compound, space group, case, experimental value, functional, remark, magnetic moment [μB/atom]
GdNiO₂, "P4/mmm, no. 123", at p = 4 GPa, -, HSEsol, -, 2.0
NiSn₂U₂Zn, "P-6m2, no. 187", -, -, vdW-DF-cx, -, 0.8
Co₅Zr, "F-43m, no. 216", "-3.6% strain along [111], no Poisson relaxation", -, hybrid DFT (HSE06), -, 1.3
FeSbO₄ (ferric antimonate), "I4₁md, no. 109", -, -, DFT (LDA), -, 0.0
Pt2MnGa, Fm-3m, on the lattice of Ni2MnGa, -, WC, -, 0.9
Ce2CuAuO2S2, P21/m, -, -, DFT (PBEsol), -, 0.1
In₃MnSr, "Pm-3m, no. 221", +2% uniaxial strain parallel to [001], -, DFT (LDA), -, 0.0
Ca₂FeGe₃Ir₄, "P-4m2, no. 115", -, -, DFT (LDA), -, 0.3
AsTeU, "P4/nmm, no. 129", "(001) in-plane biaxial strain of +4.5%, no out-of-plane cell relaxation", unstrained AsTeU (I4/mmm): saturation moment per atom 0.43 μB (magnetization), HISS, -, 0.7
Co3Ti2S2, R-3m, on the lattice of Co3Sn2S2, -, DFT (LDA), -, 0.1
AgI₄Ni, "C2, no. 5", +1.5% [010]/[100] shear strain, -, hybrid DFT (HSE06), -, 0.0
CoPt₇, "Fm-3m, no. 225", at the lattice parameters of Ru₇Co, -, WC, -, 0.4
O₆RuSrTe, "P312, no. 149", under biaxial strain of -2.25% in the (0001) plane, -, hybrid DFT (HSE06), -, 0.2
CoIn₂Sc₃, "P4/mmm, no. 123", -, -, DFT (r2SCAN), -, 0.1
Co₅Pd₄, "I4/mmm, no. 139", -, -, DFT (PBEsol), -, 1.1
Co₂GeNi, "P4/mmm, no. 123", -, -, HSEsol, -, 1.1
Al₂MoO₈Sb, "Cmmm, no. 65", -, -, DFT (r2SCAN), not the ground state, 0.1
AlIr₄Mn₂Tl, "P4/mmm, no. 123", -, -, DFT (PBEsol), not the ground state, 0.8
CoPt₅, "Amm2, no. 38", -, -, DFT (PBEsol), -, 0.6
Sc2MnGa, P4/mmm, -, -, r²SCAN+SOC, -, 0.7
CuFe₃NiPt, "Pmm2, no. 25", at p = 2.5 GPa, -, DFT (r2SCAN), -, 1.6
trigonal ErK₃O₈V₂, -, -, -, DFT (r2SCAN), -, 0.2
MnSe₃Ta, "P2₁/m, no. 11", -, -, HISS, -, 0.0
Fe₄V₃, "I4/mmm, no. 139", under biaxial strain of -2% in the (001) plane, -, DFT (r2SCAN), doubtful, 0.9
O₁₂TaV₅, "C2/m, no. 12", -, -, DFT (r2SCAN), -, 0.3
PtSe₆TiV, "Cm, no. 8", -, -, HSE06+D3(BJ), -, 0.1
L12 Fe3Ga, Pm-3m, "+2% uniaxial strain along [110], other dimensions held", -, DFT (PBEsol), -, 1.8
GeSeU, "I4/mmm, no. 139", +1% uniaxial strain parallel to [001], -, DFT (PBEsol), -, 0.6
CuMnO2, P-1, +2% uniaxial strain along [100], -, hybrid DFT (HSE06), -, 0.0
KVF2Cl2, P4/mmm, -, -, vdW-DF-cx, -, 0.3
Cr2Pd2AgAu3, Fmmm, -, -, DFT (PBEsol), -, 1.0
AlCr₂, "P-3m1, no. 164", parallel spin alignment, -, DFT (PBEsol), -, 0.0